Calculated properties

| Formula | Symmetry | Case | Method | Remark | Volume [Å^3/atom] | observed |
|---|---|---|---|---|---|---|
| In2Rh | I4/mcm, No. 140 | - | vdW-DF-cx | - | 19.6 | - |
| In3CuP2Te2 | P-4m2, No. 115 | - | PET-MAD-S 1.6 (machine-learned potential) | - | 27.9 | - |
| Ge2As2S2Te3 | R3m, No. 160 | - | r2SCAN+rVV10 | - | 25.0 | - |
| tungsten digermanide | I4/mmm, No. 139 | +0.75% [100] uniaxial strain | BEEF-vdW | - | 15.5 | - |
| NaRbI2O6 | Pm, No. 6 | - | r2SCAN | - | 18.4 | - |
| InCuZr | P63/mmc, No. 194 | - | r2SCAN | - | 18.3 | - |
| ordered Ga0.25Al0.75As | P-3m1, No. 164 | - | HSE06 | - | 18.3 | - |
| SnZrBa2O6 | Fm-3m, No. 225 | under 6 GPa pressure | MS-B86bl | - | 14.2 | - |
| ZrVAg | P4/nmm | at 2.5 GPa | PET-OMat-S (machine-learned potential) | - | 17.7 | - |
| nickel ditelluride | Pnnm, No. 58 | - | PBEsol | - | 21.9 | NiTe2 (P-3m1): volume 22.94 Å³/atom (diffraction) |
| Ga5Hf3 | Pmmm, No. 47 | - | BLYP | - | 18.9 | - |
| Hg5S2Se2Te | R3m, No. 160 | - | PBEsol | - | 28.5 | - |
| KRb2I3 | P-3m1, No. 164 | - | HSE06 | - | 49.6 | - |
| BiAgMg | P63mc, No. 186 | - | r2SCAN | - | 24.6 | - |
| BaZn2GeSn | I4mm, No. 107 | - | SevenNet-0 (machine-learned potential) | - | 24.7 | - |
| InSe | Pnnm | - | PBEsol | doubtful: it relaxed to a cell whose proportions differ from the given one's by over 8% | 25.5 | - |
| NaAgPbSnCl6 | R3 | - | PET-OMat-S (machine-learned potential) | - | 29.2 | - |
| SnAgMg6 | P4/mmm, No. 123 | - | TPSS | - | 21.3 | - |
| titanium orthosilicate | I-4, No. 82 | ε_biax = +1.5% in the (001) plane | r2SCAN | - | 20.8 | - |
| FeMn3B2 | Fmm2 | +1% biaxial strain in the (001) plane | PBEsol | - | 8.5 | - |
| ZrN | P-62m | -1.2% biaxial strain in the (0001) plane | r2SCAN-L | - | 13.0 | unstrained ZrN (Fm-3m): volume 11.99 Å³/atom (diffraction) |
| MoIr2Cu | I4/mmm | - | PBEsol | - | 13.7 | - |
| MgHgO2 | R-3m | at 4 GPa | PBEsol | - | 12.8 | - |
| AgPt3 | Cmmm, No. 65 | - | EAM (force field) | - | 15.0 | AgPt3 (Pm-3m): volume 14.83 Å³/atom (diffraction) |
| Tl2ZnSiP4 | I-42m, No. 121 | - | MACE-MPA-0+D3(BJ) (machine-learned potential) | - | 22.6 | - |
| CdIn5 | P4/mmm | - | PET-OMAD-S (machine-learned potential) | - | 24.8 | - |
| InScO3 | Imma | - | PBEsol | - | 12.1 | - |
| PbSnSeTe | Pmm2, No. 25 | - | optB88-vdW | - | 33.8 | - |
| Tl2MgSiSe4 | I-42m, No. 121 | - | PET-OMat-S (machine-learned potential) | - | 27.8 | - |
| ordered Cd0.25Mg0.75Se | R-3m, No. 166 | - | r2SCAN+rVV10+SOC | - | 20.9 | - |
| IrYP2 | I-4m2, No. 119 | - | optB88-vdW | - | 18.5 | - |
| ordered Mg0.5Zn0.5S | I-42d, No. 122 | - | LDA | - | 20.1 | - |